orthorhombic O6PbSrZr2 (space group Amm2, #38), with the lattice vectors of BaSrZr2O6
functional: vdW-DF2
mh* (harmonic average over directions): 1.553 m0

MnP-type NiSi (space group Pnma), +6.75% shear strain between [010] and [100]
functional: r2SCAN meta-GGA
density of states N(E) averaged over approximately EF ± 0.2 eV: 0.245 states/eV per atom

CuAlTi2O6 (space group R3)
functional: r2SCAN meta-GGA
calculated electronic band gap: 1.1 eV

monoclinic Al6As6GaP (space group Cm, #8)
functional: r2SCAN meta-GGA
formation energy from the elements: -0.6 eV/atom

rhombohedral HfN8Si5 (space group R-3m, #166)
functional: mBJ
electron effective mass: 0.51 m0

monoclinic S2TaTe2W (space group Cm, #8)
functional: r2SCAN+D3(BJ)
cell length a: 13.05 Å
lattice constant b: 3.433 Å
unit-cell parameter c: 5.961 Å
density ρ: 8.607 g/cc
mean NN distance: 2.530 Å
β angle of the conventional unit cell: 98.72 °

tetragonal Ba2PbSe6Sn (space group P4/mmm, #123)
functional: RPBE
remark: doubtful: it includes the strain energy of another functional's geometry
formation energy from the elements: -0.7 eV/atom

ZrMoC2 (space group R-3m)
functional: DFT (PBE)
density ρ: 7.626 g/cc
mean NN distance: 2.235 Å
cell length a: 3.189 Å
unit-cell parameter c: 15.67 Å
average distance from the Zr site to its 6 nearest neighbors: 2.303 Å

tetragonal ordered Na0.5Li0.5FeP (space group P4mm, #99), (001) biaxial strain, ε = -1%
functional: revPBE
density of states N(E) averaged over approximately EF ± 0.2 eV: 0.463 states/eV per atom

orthorhombic Ge2N4Si (space group Imma, #74), [001]–[100] shear strain: +1.8%
functional: DFT (PBEsol)
mean NN distance: 1.900 Å
shortest Ge–neighbor distance in the first coordination shell: 1.870 Å
maximum first-shell bond length around germanium: 1.991 Å

SnTe4Zr, nanosheet, under an in-plane biaxial strain of +1%
functional: DFT (PBE)
vacuum work function: 5.3 eV

monoclinic CoO4Zn3 (space group Pm, #6)
functional: DFT (PBEsol)
remark: doubtful
density of states N(E) averaged over approximately EF ± 0.4 eV: 0.156 states/eV per atom

orthorhombic In2N6Sc3Y (space group Pmm2, #25)
functional: DFT (PBE)
cell length a: 3.298 Å
lattice constant b: 4.670 Å
unit-cell parameter c: 9.818 Å
density ρ: 5.902 g/cc
mean NN distance: 2.282 Å

Al6PAs2Sb3 (space group P3m1), +2.25% biaxial strain in the (0001) plane
functional: DFT (PBEsol)
(0001) out-of-plane strain: -1.195 %

24R-silicon carbide (space group R3m, #160), [1-100]–[0001] shear strain: +3%
functional: DFT (PBE)
mean NN distance: 1.888 Å
shortest C–neighbor distance in the first coordination shell: 1.885 Å
maximum first-shell bond length around carbon: 1.909 Å

trigonal ReS3SeV (space group P3m1, #156)
functional: DFT-LDA
remark: doubtful
formation energy from the elements: -0.8 eV/atom

orthorhombic Ba3O9SnTi2 (space group Cmmm, #65), -1.2% [100] uniaxial strain
functional: r2SCAN meta-GGA
remark: doubtful
electron effective mass: 1.56 m0

SiGe9 (space group Imm2)
functional: RPBE
calculated electronic band gap: 0.0 eV

InSbSe2Te, nanosheet
functional: HSE06@PBE
calculated smallest valence-to-conduction band gap at the same k-point: 0.678 eV

tetragonal AgLaNb2O7 (space group I-4m2, #119), P = 2.5 GPa
functional: DFT-LDA
volume: 14 Å³/atom
measured: AgLaNb2O7 (I41/acd) at ambient pressure: volume 14.63 Å³/atom (diffraction)

CuIn3 (space group P63/mmc)
functional: DFT (PBEsol)
density of states N(E) averaged over approximately EF ± 0.2 eV: 0.379 states/eV per atom
E − E(C2/m): 76.95 meV per atom

monoclinic LuO7ScSi2 (space group C2, #5)
functional: HSEsol
calculated smallest valence-to-conduction band gap at the same k-point: 6.627 eV

hexagonal GeNi3OS4 (space group P-6m2, #187)
functional: DFT (PBE)
density of states N(E) averaged over approximately EF ± 0.2 eV: 0.695 states/eV per atom

rhombohedral C3Si2 (space group R3m, #160), -3% equibiaxial strain in (11-20), other strain components zero
functional: DFT (PBEsol)
elastic strain energy: 35.12 meV per atom
average of the two in-plane principal stresses (tension taken as positive): -20.30 GPa

gamma-tellurium dioxide (space group P212121, #19), (100) biaxial strain, ε = +2%
functional: PBE+D3
calculated smallest valence-to-conduction band gap at the same k-point: 3.056 eV
measured: unstrained TeO2 (alpha-TeO2 (paratellurite), P41212): smallest direct gap 3.79 eV (powder, diffuse reflectance spectroscopy)

ScInN2 (space group R-3m), -3% uniaxial strain along [0001]
functional: DFT (PBEsol)
remark: without LO-TO splitting
highest Γ-point phonon frequency: 591 1/cm

hafnium diselenide, nanosheet
functional: PBE+SOC
electron affinity (EA): 4.9 eV

SnPtS2Se2, sheet, +2.4% biaxial strain in its plane
functional: DFT (PBE)
ionisation energy: 5.7 eV

rhombohedral O3ScY (space group R-3c, #167)
functional: DFT (PBEsol)
remark: doubtful
volume: 14 Å³/atom

Ba2CaHf3O9 (space group Amm2), +1.2% uniaxial strain along [100]
functional: DFT (PBE)
remark: doubtful
mh* (harmonic average over directions): 1.317 m0

tetragonal CaO2Zn (space group P-4m2, #115), (001) biaxial strain, ε = -1.5%
functional: rigid-ion Morse (force field)
remark: doubtful: it relaxed to a cell whose proportions differ from the given one's by over 8%
volume: 13 Å³/atom

triclinic Ge2SeSnTe2 (space group P1, #1)
functional: DFT (PBEsol)
formation energy from the elements: -0.2 eV/atom